Simulation summary

When SnSi5 in P3m1 is calculated with LDA, the shear modulus (Hill average) is 52.01 GPa, the Young's modulus (Hill average) is 129.2 GPa, the elastic constant C11 is 155.5 GPa, the elastic constant C12 is 51.99 GPa, the elastic constant C13 is 39.49 GPa and the elastic constant C33 is 177.3 GPa.
When ScCd4 in I4/m is calculated with MACE-MPA-0 (machine-learned potential), the shear modulus (Hill average) is 8.66 GPa, the Young's modulus (Hill average) is 24.54 GPa, the elastic constant C11 is 63.80 GPa, the elastic constant C12 is 35.85 GPa, the elastic constant C13 is 41.96 GPa and the elastic constant C33 is 75.22 GPa.
We ran PET-OMat-S (machine-learned potential) on Mn2OS in P-4m2 and found that its shear modulus (Hill average) is 20.65 GPa, its Young's modulus (Hill average) is 56.45 GPa, its Poisson's ratio (Hill average) is 0.367, its longitudinal speed of sound in a polycrystal is 5.209 km/s, its transverse speed of sound in a polycrystal is 2.390 km/s and its elastic Debye temperature is 305.2 K.
We ran r2SCAN on ordered AgScTe0.5Se1.5 in Fmm2 (cell parameters taken from Ag2In2TeSe3) and found that its shear modulus (Hill average) is 8.34 GPa, its Young's modulus (Hill average) is 23.56 GPa, its Poisson's ratio (Hill average) is 0.413, its longitudinal speed of sound in a polycrystal is 3.452 km/s and its transverse speed of sound in a polycrystal is 1.328 km/s.
We ran PBEsol+D3(BJ) on ordered Cd0.75Zn0.25Se in P-43m and found that its shear modulus (Hill average) is 16.88 GPa, its Young's modulus (Hill average) is 46.29 GPa, its elastic constant C11 is 72.49 GPa, its elastic constant C12 is 53.67 GPa and its elastic constant C44 is 24.95 GPa.
We ran PET-MAD-S 1.6 (machine-learned potential) on In2NP in P3m1 and found that its shear modulus (Hill average) is 35.98 GPa, its Young's modulus (Hill average) is 95.22 GPa, its elastic constant C11 is 141.7 GPa, its elastic constant C12 is 64.99 GPa, its elastic constant C13 is 55.22 GPa and its elastic constant C33 is 176.4 GPa.
When ordered Sn0.375Si0.625 in P3m1 is calculated with GFN1-xTB (tight binding), the shear modulus (Hill average) is 24.99 GPa, the Young's modulus (Hill average) is 66.57 GPa, the elastic constant C11 is 96.96 GPa, the elastic constant C12 is 43.62 GPa, the elastic constant C13 is 46.81 GPa and the elastic constant C33 is 132.1 GPa.
When Janus SnSSe is calculated with MACE-MPA-0+D3(BJ) (machine-learned potential), the shear modulus (Hill average) is 19.48 GPa, the Young's modulus (Hill average) is 48.67 GPa, the elastic constant C11 is 109.7 GPa, the elastic constant C12 is 37.78 GPa, the elastic constant C13 is 8.33 GPa and the elastic constant C33 is 30.37 GPa.
We ran MACE-MPA-0+D3(BJ) (machine-learned potential) on Ti2N2O in Cmc21 and found that its shear modulus (Hill average) is 23.38 GPa, its Young's modulus (Hill average) is 55.80 GPa, its Poisson's ratio (Hill average) is 0.193, its longitudinal speed of sound in a polycrystal is 4.601 km/s, its transverse speed of sound in a polycrystal is 2.838 km/s and its elastic Debye temperature is 370.0 K.
When Cr3MnS4 in P2/m is calculated with PET-OMat-S (machine-learned potential) (remark: not the ground state), the shear modulus (Hill average) is 41.83 GPa and the Young's modulus (Hill average) is 108.7 GPa.
As measured, ZnSe (F-43m) has a shear modulus of 29.1 GPa, a Young's modulus of 67 GPa (zincblende), a C11 of 81 GPa (cubic ZnS structure), a C12 of 48.81 GPa (cubic, single crystal, 298 K, constant E) and a C44 of 39.84 GPa (zinc blende). We ran PBE+U on zinc-blende ZnSe in F-43m and found that its shear modulus (Hill average) is 27.50 GPa, its Young's modulus (Hill average) is 71.03 GPa, its elastic constant C11 is 80.09 GPa, its elastic constant C12 is 45.08 GPa and its elastic constant C44 is 37.23 GPa.
We ran MACE-MPA-0 (machine-learned potential) on ZrMoN2 in P-3m1 and found that its shear modulus (Hill average) is 110.0 GPa, its Young's modulus (Hill average) is 291.1 GPa, its elastic constant C11 is 376.1 GPa, its elastic constant C12 is 178.9 GPa, its elastic constant C13 is 224.6 GPa and its elastic constant C33 is 501.1 GPa.
We ran SevenNet-0 (machine-learned potential) on CoNiSn2 in Pmma and found that its shear modulus (Hill average) is 32.46 GPa, its Young's modulus (Hill average) is 89.29 GPa, its Poisson's ratio (Hill average) is 0.375, its longitudinal speed of sound in a polycrystal is 4.374 km/s, its transverse speed of sound in a polycrystal is 1.955 km/s and its elastic Debye temperature is 253.6 K.
When ordered GeTe0.75Se0.25 in Pm-3m is calculated with PBEsol, the shear modulus (Hill average) is 45.09 GPa, the Young's modulus (Hill average) is 107.5 GPa, the elastic constant C11 is 175.7 GPa, the elastic constant C12 is -0.71 GPa, the elastic constant C44 is 27.77 GPa and the Poisson's ratio (Hill average) is 0.192.
When ScInAl2N4 in P2/m is calculated with PET-OMat-S (machine-learned potential), the shear modulus (Hill average) is 131.6 GPa and the Young's modulus (Hill average) is 323.2 GPa.
We ran r2SCAN on ordered Ba0.5Ca0.5HfO3 in P4/mmm and found that its shear modulus (Hill average) is 96.59 GPa, its Young's modulus (Hill average) is 244.3 GPa, its elastic constant C11 is 353.8 GPa, its elastic constant C12 is 87.00 GPa and its elastic constant C13 is 79.26 GPa.
When ordered Mg0.5Zn0.5O in P3m1 is calculated with PBEsol, the shear modulus (Hill average) is 43.09 GPa, the Young's modulus (Hill average) is 116.5 GPa, the elastic constant C11 is 198.0 GPa, the elastic constant C12 is 112.1 GPa and the elastic constant C13 is 98.28 GPa.
We ran MACE-MPA-0 (machine-learned potential) on Ni2AuBi in Fm-3m and found that its shear modulus (Hill average) is 16.67 GPa, its Young's modulus (Hill average) is 47.57 GPa, its elastic constant C11 is 121.2 GPa, its elastic constant C12 is 102.1 GPa, its elastic constant C44 is 24.21 GPa and its Poisson's ratio (Hill average) is 0.427.
We ran PET-OMat-S (machine-learned potential) on Zn3S2Se in Imm2 and found that its shear modulus (Hill average) is 31.52 GPa, its Young's modulus (Hill average) is 81.23 GPa, its Poisson's ratio (Hill average) is 0.288, its longitudinal speed of sound in a polycrystal is 4.902 km/s, its transverse speed of sound in a polycrystal is 2.673 km/s and its elastic Debye temperature is 320.3 K.
When BaSr2Ta3O9 in Cmmm is calculated with MACE-MPA-0 (machine-learned potential), the shear modulus (Hill average) is 70.94 GPa, the Young's modulus (Hill average) is 187.5 GPa, the Poisson's ratio (Hill average) is 0.322, the longitudinal speed of sound in a polycrystal is 5.765 km/s, the transverse speed of sound in a polycrystal is 2.956 km/s and the elastic Debye temperature is 412.7 K.
We ran PET-OMat-S (machine-learned potential) on ordered FeCuIn0.5Al0.5 in P-6m2 and found that its shear modulus (Hill average) is 37.37 GPa, its Young's modulus (Hill average) is 100.8 GPa, its elastic constant C11 is 179.4 GPa, its elastic constant C12 is 124.8 GPa, its elastic constant C13 is 46.45 GPa and its elastic constant C33 is 208.3 GPa.
We ran SevenNet-l3i5 (machine-learned potential) on Ba2TiSnO6 in Fm-3m and found that its shear modulus (Hill average) is 92.43 GPa, its Young's modulus (Hill average) is 230.0 GPa, its elastic constant C11 is 257.5 GPa, its elastic constant C12 is 95.79 GPa, its elastic constant C44 is 101.1 GPa and its Poisson's ratio (Hill average) is 0.244.
We ran PET-OMat-S (machine-learned potential) on ordered Hf0.5Zr0.5NbO4 in Pmm2 and found that its shear modulus (Hill average) is 68.79 GPa and its Young's modulus (Hill average) is 180.8 GPa.
When MgAg in R-3m is calculated with EAM (force field) (remark: doubtful: it relaxed to a cell whose proportions differ from the given one's by over 8%), the shear modulus (Hill average) is 19.47 GPa, the Young's modulus (Hill average) is 53.06 GPa, the energy relative to the P3m1 structure is 32.33 meV/atom, the Poisson's ratio (Hill average) is 0.363, the longitudinal speed of sound in a polycrystal is 4.002 km/s and the transverse speed of sound in a polycrystal is 1.858 km/s.